Simulation summary

tetragonal ScTaFe2 (P4/mmm, no. 123) / DFT-r2SCAN (remark: The state that began with all its spins parallel has lost its moments, and lies 21 meV per spin above this order in r2SCAN, which is far less than parallel spins do in the model. So its spins don't follow the model, and none of these values can be relied on) / critical temperature for antiferromagnetic order: 327 K / T_MFA: 380 K / Weiss temperature: -65 K / energy span of the magnon dispersion: 264 meV / maximum magnon velocity v_max: 73 km/s / slowest magnon speed: 54 km/s
tetragonal La2Fe3CoSi4 (P-4m2, no. 115) / r2SCAN+SOC / MAE density: 0.12 MJ/m³ / magnetocrystalline anisotropy energy: 0.032 meV per magnetic atom
film of Rh(001) on AlPO4(10−12) / r2SCAN+rVV10 with HSE06 band edges / φ_Bn: 3.45 eV
rhombohedral Y3ScO6 (R-3, no. 148), Mg_Sc, 3a site (0, 0, 0), most favorable growth conditions for the defect / r2SCAN with HSE06 band edges / formation energy for E_F in the middle of the band gap: -0.16 eV
cubic Ra2BiIrO6 (Fm-3m, no. 225) / DFT-r2SCAN / EFG V_zz (Ra): 0.00 ×10²¹ V/m² / EFG V_zz (Ir): 0.00 ×10²¹ V/m²
orthorhombic K2AuVS4 (Fddd, no. 70) / r2SCAN+rVV10 / EFG V_zz (Au): -15.5 ×10²¹ V/m² / electric field gradient asymmetry η at the gold nucleus: 0.15
orthorhombic SrSn4Te5 (Immm, no. 71), electron transport / HSE06+SOC / maximum S²σ/τ at 600 K for abs(S) ≥ 100 μV/K: 46 ×10¹⁰ W/(m K² s)
orthorhombic CsNaTiO3 (Cmcm, no. 63), Nb_Ti, under the most favorable growth conditions for the defect / r2SCAN with HSE06 band edges (remark: further charges may be stable) / formation energy for E_F in the middle of the band gap: -0.72 eV
tetragonal copper(I) tetrabromoaluminate (P-42c, no. 112) / GW (G₀W₀@r2SCAN) / computed band gap: 4.75 eV [lab value: optical gap = 4.39 eV (powder, diffuse reflectance onset)]
Ba3MgNb2O9 (P-3m1), F on O's site, site 6i at 0.17 0.83 0.67, in the growth that favours it most / r2SCAN with HSE06 band edges (remark: further charges may be stable) / defect formation energy at the valence band maximum (q = 0): 0.54 eV
BaMnRhO6 (P312) / r2SCAN+SOC / MAE density: 1.68 MJ/m³ / magnetocrystalline anisotropy energy: 0.67 meV per magnetic atom
quartz-type germanium dioxide, Y_Ge-Y_Ge pair / DFT-HSE06 (remark: Y_Ge can rearrange into a lower defect; the host may rearrange around Y_Ge(+2); a lower state of Y_Ge(+2) may be missing) / binding energy E_b (positive = bound) for Fermi level at the host's own trapped hole's level: -0.49 eV